Computed values

crystal & symmetry & case & theory & remark & result & measured \\
\hline
TiMo2Al9 & Fmmm & - & DFT-PBEsol & - & average DOS within approximately ±0.4 eV of the Fermi level 0.387 states/eV per atom & - \\
Ra2ZnTeO6 & Fm-3m & - & DFT-PBEsol & - & lowest ω_opt(Γ) (< 0 if imaginary) 100.5 cm⁻¹ & - \\
Ga2Al2N3As & P3m1 & at 10 GPa & DFT-r2SCAN & - & dilatation ΔV/V -6.161 % & - \\
Ba2Ag6AlGa3 & P-6m2 & - & DFT-PBEsol & - & calculated energy band gap 0.00 eV & - \\
BaLaCu2Ge2 & P4mm & - & DFT-r2SCAN & - & calculated energy band gap 0.00 eV & - \\
Ag3Al5 & P2/m & - & r2SCAN+SOC & - & average DOS within approximately ±0.2 eV of the Fermi level 0.290 states/eV per atom & - \\
HfScZn2 & Fm-3m & - & DFT-HSE06 & - & lowest ω_opt(Γ) (< 0 if imaginary) 146.6 cm⁻¹ & - \\
Lu2TeH4 & R-3m & - & DFT-PBEsol & without LO-TO splitting & highest Γ-point phonon frequency 1204 cm⁻¹ & - \\
Zn5SeTe4 & Imm2 & - & GW (G₀W₀@r2SCAN) & - & calculated energy band gap 2.29 eV & - \\
elpasolite cesium sodium yttrium fluoride & Fm-3m & - & DFT-PBEsol & - & calculated energy band gap 7.08 eV & - \\
TlAsSe2 & R3m & - & r2SCAN+SOC & - & calculated energy band gap 0.62 eV & - \\
Ag2GaBSSe3 & P1 & biaxially strained by +1% in the (001) plane & DFT-HSE06 & - & calculated lowest direct band-gap energy E_dir 2.171 eV & - \\
Ge2N2O & Imm2 & biaxially strained by +1.6% in the (001) plane & HLE17 & - & calculated energy band gap 2.82 eV & - \\
V2SSe2Te & P3m1 & - & DFT-HSE06 & doubtful: it includes the strain energy of another functional's geometry & formation enthalpy -0.83 eV atom⁻¹ & - \\
pyrite-type platinum pernitride & - & - & DFT-r2SCAN & without LO-TO splitting & highest Γ-point phonon frequency 903 cm⁻¹ & highest zone-centre phonon = 891 cm⁻¹ (Raman) \\
Hf2Mo & Cmcm & +2% [010] uniaxial strain & DFT-PBEsol & - & mean atomic volume 19.2 A^3/atom & - \\